First-principles data

| Compound | Symmetry | System | Theory | Remark | Result | experimental value |
|---|---|---|---|---|---|---|
| ThFe3 | R-3m | - | DFT-r2SCAN | doubtful: it includes the strain energy of another functional's geometry | E_form 0.1 eV atom⁻¹ | - |
| Ni3Sn4 | C2/m | - | DFT-PBEsol | - | unit-cell edge length a 12.11 Å; lattice parameter b 4.037 Å; unit-cell parameter c 5.185 Å; crystal density 8.838 g/cc; ⟨dNN⟩ 2.571 Å; conventional unit-cell parameter β 105.3 degrees | a = 12.214, b = 4.06, c = 5.219 Å (diffraction, on the paper's own axes), density = 8.64 g/cm³ |
| β-TaNO | P21/c | (001) surface, 7.7 Å film | HSE06@PBE | - | computed Eg^dir 3.309 eV | bulk TaNO (P21/c): smallest direct gap = 2.67 eV (powder, optical) |
| InGa4As3Sb2 | Imm2 | - | DFT-PBE | doubtful | Debye temperature derived from elastic moduli 266.7 K | - |
| Ru2Rh | C2/c | (001) face, slab thickness = 4.2 Å | DFT-PBE | - | D(E) averaged from about 0.2 eV below to about 0.2 eV above EF 1.334 states/eV per atom | - |
| PbBi | - | (001) slab, ca. 13 Å thick | DFT-PBEsol | - | computed band gap 0.0 eV | - |
| ThCd3 | P6_3/mmc | - | DFT-PBEsol | without LO-TO splitting | ω_max(Γ) 150 cm^-1 | - |
| ScTlS2 | P63/mmc | - | DFT-PBE | - | unit-cell edge length a 3.804 Å; unit-cell parameter c 15.00 Å; crystal density 5.539 g/cc; ⟨dNN⟩ 2.760 Å; min. internuclear distance 2.611 Å | a = 3.761, c = 14.942 Å (powder) |
| B3 TiC | - | (110) face, slab thickness = 11.7 Å | DFT-PBE | - | γ_surf 1.9 J/m2 | TiC (Fm-3m): mean surface energy = 1.19 J/m² (face) |
| SnGeSi4O12 | C2 | - | DFT-PBE | - | computed band gap 3.6 eV | - |
| Hf4CN3 | C2/m | (010) face, slab thickness = 6.4 Å | DFT-PBEsol | - | work function 3.5 eV | - |
| Ca3BN3 | P4/mmm | neutral Ca vacancy (6-fold site), 28-atom simulation cell | PBE+D4 | doubtful | total magnetic moment per cell 2 Bohr magnetons | - |
| SnGe2Si7 | Cm | neutral Si vacancy (site 7 of 7), 30-atom cell, from the pure elements | DFT-PBE | - | E_form 2.5 eV | - |
| Mg4ZnCdO6 | Cm | - | DFT-PBEsol | - | mean bond length at the Mg site for 4-fold coordination 1.974 Å; mean bond length at the Cd site for 4-fold coordination 2.195 Å | - |
| RuGeS | Pmn2_1 | - | DFT-PBE | - | E_form -0.4 eV atom⁻¹ | - |
| MnSe | R-3m | I substituting for Se, 1 in 14 | DFT-PBE | doubtful: it includes the strain energy of another functional's geometry | energy of substitution 1.4 eV | - |
| CoNiSi4 | P4/nmm | substitutional In on the Si site (next to 4 Co), substituted fraction x = 1/32 | DFT (LDA) | - | unit-cell edge length a 3.775 Å; unit-cell parameter c 10.67 Å; average distance from the dopant site to its 4 nearest neighbors 2.459 Å; change in cell volume per atom 1.666 % | - |
| Fe3Co4Ni5 | Pmmm | - | DFT-PBE | - | E_form -0.1 eV atom⁻¹ | - |
| Li2SnN2 | P-3m1 | (10-11) surface, 5.0 Å film | DFT-PBEsol | - | γ_surf 1.0 J/m2 | - |
| ZrTiGe2Si2 | C2 | - | DFT-r2SCAN | - | mean atomic volume 16 Å3/atom | - |
| ZrTiNbN3 | Imm2 | (010) face, slab thickness = 4.4 Å | DFT-PBEsol | - | ⟨dNN⟩ 2.143 Å; separation of the film's two opposite outermost atomic planes 2.532 Å; min. internuclear distance 2.133 Å | - |
| InGaSe2 | R3m | - | DFT (LDA) | - | polycrystalline shear modulus in the Voigt-Reuss-Hill approximation 18.40 GPa; Young's modulus E in the Hill approximation 46.75 GPa; elastic stiffness c11 82.49 GPa; elastic stiffness c12 25.65 GPa; elastic stiffness c13 17.48 GPa; elastic stiffness c33 40.57 GPa | - |
| Sb2Te3 | - | substitutional Si on the Sb site in a sheet, 25% Si substitution | SCAN | - | computed largest spacing between adjacent energy levels near the Fermi level 0.525 eV; computed E_gap (HOMO-LUMO) 0.000 eV | - |
| TaNb3V2C6 | C2/m | neutral C interstitial, 36-atom simulation cell | DFT-PBEsol | - | D(E) averaged from about 0.4 eV below to about 0.4 eV above EF 0.413 states/eV per atom | - |